As measured, InGaS3 (P61) has a band gap of 2.73 eV (imaging spectroscopic ellipsometry). We ran HISS on InGaS3 (space group P21/m, monoclinic) and found that its calculated minimum direct band gap is 3.135 eV.
When BaSr5Si2O10 (space group Fmm2, orthorhombic) (biaxial ε_∥ = -3.6%, (001) plane) is calculated with HISS+SOC, the calculated minimum direct band gap is 6.130 eV.
When CdBe3S4 (space group R3m, rhombohedral) (external pressure of 0.5 GPa) is calculated with r2SCAN+rVV10, the calculated minimum direct band gap is 2.410 eV.
We ran DD-r2SCANH+SOC on LiAgPbF6 (space group P312, trigonal) and found that its calculated minimum direct band gap is 4.692 eV.
When LaTeF (space group P63/mmc, hexagonal) is calculated with PBEsol, the calculated minimum direct band gap is 0.748 eV.
When K2SBr6 (space group Fm-3m, cubic) is calculated with WC, the calculated minimum direct band gap is 1.539 eV.
We ran HSE06 on GaAl3N3P (space group Amm2, orthorhombic) (external pressure of 6 GPa) and found that its calculated minimum direct band gap is 0.368 eV.
We ran r2SCAN+SOC on SnGe3Si6 (space group R3m, rhombohedral) and found that its calculated minimum direct band gap is 0.359 eV.